formula  space group  case  theory  remark  result  expt.
S2MoO9  Cmmm, #65  -  GGA-PBEsol  -  density 3.709 g/cm³; mean distance to the nearest neighbour 1.680 Å; lattice constant a 6.443 Å; lattice constant b 11.78 Å; lattice constant c 3.587 Å; mean distance from the S site to its 6 nearest neighbours 1.697 Å  -
HfVTi2O8  P422, #89  -  GGA-PBEsol  -  density 6.481 g/cm³; mean distance to the nearest neighbour 1.912 Å; lattice constant a 4.921 Å; lattice constant c 4.796 Å; mean distance from the V site to its 8 nearest neighbours 2.082 Å  -
K2AgAs  P63/mmc, #194  -  GGA-PBEsol  -  density 3.865 g/cm³; mean distance to the nearest neighbour 3.037 Å; lattice constant a 4.804 Å; lattice constant c 11.22 Å; mean distance from the Ag site to its 3 nearest neighbours 2.773 Å  -
magnetite (Fe3O4)  Fd-3m  -2.4% biaxial strain in the (001) plane  GGA-PBE  not the ground state  density 5.072 g/cm³; mean distance to the nearest neighbour 1.952 Å; shortest distance from Fe to its first shell of neighbours 1.923 Å; longest distance from Fe to its first shell of neighbours 2.147 Å; strain normal to the (001) plane 3.053 %  unstrained Fe3O4 (inverse spinel, Fd-3m): density = 5.2 g/cm³
NiSe  F-43m, #216  -  GGA-PBEsol  -  density 6.317 g/cm³; mean distance to the nearest neighbour 2.274 Å; lattice constant a 5.251 Å; mean distance from the Ni site to its 4 nearest neighbours 2.274 Å  NiSe (mäkinenite (γ), R3m): density = 7.22 g/cm³ (calculated from X-ray cell)
PTaF8  Cmmm, #65  -  PBE+D3(BJ)  -  density 3.870 g/cm³; mean distance to the nearest neighbour 1.847 Å; lattice constant a 5.947 Å; lattice constant b 7.739 Å; lattice constant c 6.785 Å; mean distance from the P site to its 2 nearest neighbours 1.656 Å  -
Y2ScAlN4  R3m, #160  -  GGA-PBEsol  -  density 5.284 g/cm³; mean distance to the nearest neighbour 2.268 Å; lattice constant a 3.250 Å; lattice constant c 31.52 Å; mean distance from the Al site to its 6 nearest neighbours 2.180 Å  -
InTaSe4  Cmmm, #65  -  GGA-PBEsol  -  density 6.670 g/cm³; mean distance to the nearest neighbour 2.567 Å; lattice constant a 8.742 Å; lattice constant b 9.239 Å; lattice constant c 3.771 Å; mean distance from the In site to its 6 nearest neighbours 2.708 Å  -
PtPdSi  F-43m, #216  -  GGA-PBEsol  -  density 12.04 g/cm³; mean distance to the nearest neighbour 2.453 Å; lattice constant a 5.665 Å; mean distance from the Pd site to its 4 nearest neighbours 2.453 Å  -
Mg2Cd2HgSe5  P3m1, #156  -  GGA-PBE  -  density 5.000 g/cm³; mean distance to the nearest neighbour 2.643 Å; lattice constant a 4.348 Å; lattice constant c 35.25 Å; mean distance from the Mg site to its 4 nearest neighbours 2.617 Å  -
AlRuN2  R-3m, #166  -  GGA-PBEsol  -  density 7.263 g/cm³; mean distance to the nearest neighbour 2.043 Å; lattice constant a 2.868 Å; lattice constant c 15.02 Å; mean distance from the Ru site to its 6 nearest neighbours 2.148 Å  -
CdSnF6  R-3  -  GGA-PBE  -  density 4.295 g/cm³; mean distance to the nearest neighbour 2.037 Å; lattice constant a 5.580 Å; lattice constant c 14.85 Å; mean distance from the Cd site to its 6 nearest neighbours 2.261 Å  a = 5.37, c = 14.47 Å (diffraction)